Calculated properties

As measured, LaRu2 (Fd-3m) has a = 7.702 Å (experimental value quoted from Compton and Matthias). We ran MS2 on cubic Laves phase LaRu2 and found that its cell length a is 7.624 angstrom.
Experiment gives LiBr (Fm-3m) a = 5.501 Å (300 K). We ran MS2 on rock salt lithium bromide and found that its cell length a is 5.432 angstrom.
In the lab, NiTa2O6 (P42/mnm) shows a = 4.71, c = 9.12 Å (tetragonal, FeTa2O6 type). When trirutile nickel tantalate is calculated with PBEsol, the cell length a is 4.727 angstrom and the cell length c is 8.998 angstrom.
We ran r2SCAN on BaGa2Ge2O8 (space group P21/c) and found that its cell length a is 8.794 angstrom, its b-axis lattice constant is 9.954 angstrom, its cell length c is 9.372 angstrom and its crystallographic angle β is 90.32 deg.
We ran HSE06 on sodium hexatitanate (Na2Ti6O13) (space group C2/m) and found that its cell length a is 15.117 angstrom, its b-axis lattice constant is 3.720 angstrom, its cell length c is 9.167 angstrom and its crystallographic angle β is 99.12 deg.
In the lab, WOCl4 (I4) shows a = 8.48, c = 3.99 Å. When tungsten oxytetrachloride (WOCl4) (space group I4) is calculated with rVV10, the cell length a is 8.393 angstrom and the cell length c is 3.933 angstrom.
When inverse spinel cobalt gallate (space group Imma) is calculated with HSEsol, the cell length a is 5.737 angstrom, the b-axis lattice constant is 5.876 angstrom and the cell length c is 8.282 angstrom.
We ran vdW-DF-cx on KAg2SbS3 (space group P-1) and found that its cell length a is 6.660 angstrom, its b-axis lattice constant is 9.392 angstrom, its cell length c is 10.751 angstrom, its α is 89.89 deg, its crystallographic angle β is 93.39 deg and its angle between the a and b axes is 91.32 deg.
In experiments on CsGdCdSe3 (Cmcm), a = 4.278, b = 15.832, c = 11.155 Å (153 K, diffraction, on the paper's own axes). When CsGdCdSe3 (space group Cmcm) is calculated with optB88-vdW, the cell length a is 4.312 angstrom, the b-axis lattice constant is 15.841 angstrom and the cell length c is 11.209 angstrom.
As measured, Mg2Pb (Fm-3m) has a = 6.82 Å (fluorite type (C1)). We ran HSE06 on magnesium plumbide (Mg2Pb) (space group Fm-3m) and found that its cell length a is 6.836 angstrom.
In experiments on TiC (Fm-3m), a = 4.319 Å (NaCl type). When rock salt titanium carbide (space group Fm-3m) is calculated with r2SCAN+D3, the cell length a is 4.309 angstrom.
When CaSnSiO5 (C2/c) is measured, a = 6.668 Å (X-ray diffraction, on the paper's own axes). We ran r2SCAN0 on malayaite (CaSnSiO5) and found that its cell length a is 6.660 angstrom, its b-axis lattice constant is 8.847 angstrom, its cell length c is 7.140 angstrom and its crystallographic angle β is 113.52 deg.